DFT results

MoNbV2C3 (No. 160) by HSE06 -> atomic volume 10.6 Å3/atom
CdPtSn (No. 216) by HSE06 -> atomic volume 21.7 Å3/atom
Ga2InPAs2 (No. 156), (0001) biaxial strain, ε = -1.5% by r²SCAN -> atomic volume 23.2 Å3/atom
gallium antimonide by LDA -> atomic volume 28.2 Å3/atom
RuIr8 (I4/mmm), -3% uniaxial strain along [100] by r²SCAN -> atomic volume 14.0 Å3/atom
Ta4Mo3 (No. 139) by r²SCAN -> atomic volume 16.9 Å3/atom
AsSb2Te4 (R-3m) by BEEF-vdW -> atomic volume 32.5 Å3/atom
Cd2HgS2Te (Cm) by PET-MAD-S 1.6 (machine-learned potential) -> atomic volume 28.6 Å3/atom
krypton (No. 194), +2% uniaxial deformation along [1-100] by r2SCAN+D3(BJ) -> atomic volume 46.8 Å3/atom
Pb3SeTe2 (No. 59) by CHGNet 0.3.0 (machine-learned potential) -> atomic volume 33.8 Å3/atom
ZrSeHBr (R3m) by r2SCAN+D3(BJ) -> atomic volume 19.0 Å3/atom
HfPt3Si4 (Pm) by PET-OMat-S (machine-learned potential) -> atomic volume 16.5 Å3/atom
CeAg2In Heusler compound by PET-OMat-S (machine-learned potential) -> atomic volume 22.7 Å3/atom [expt.: volume 22.45 Å³/atom (diffraction)]
HfMnAg (No. 107) by GGA-PBEsol -> atomic volume 16.7 Å3/atom
PtZn7Cd (No. 42) by GGA-PBEsol -> atomic volume 14.5 Å3/atom
rhombohedral arsenic tritelluride, +1.6% uniaxial deformation along [0001] by LDA -> atomic volume 27.4 Å3/atom [expt.: unstrained As2Te3 (C2/m): volume 28.35 Å³/atom (300 K, diffraction)]
HfPd2Cu (No. 139) by PET-MAD-S 1.6 (machine-learned potential) -> atomic volume 15.1 Å3/atom
GaAlPAs (Pmm2) by GGA-PBEsol -> atomic volume 21.5 Å3/atom
In4PN2Sb (I-4) by GGA-PBEsol -> atomic volume 21.5 Å3/atom
Co6Ru (C2/m) by r²SCAN -> atomic volume 11.4 Å3/atom
InGaB2As4 (P1) by GGA-PBEsol -> atomic volume 19.0 Å3/atom
In4As3Sb (P-4m2) by PET-OMAD-S (machine-learned potential) -> atomic volume 29.8 Å3/atom
Pt2CoRu5Al8 (No. 139) by CHGNet 0.3.0 (machine-learned potential) -> atomic volume 13.6 Å3/atom
ordered TlAgSe0.5S0.5 (No. 99) by r²SCAN -> atomic volume 24.9 Å3/atom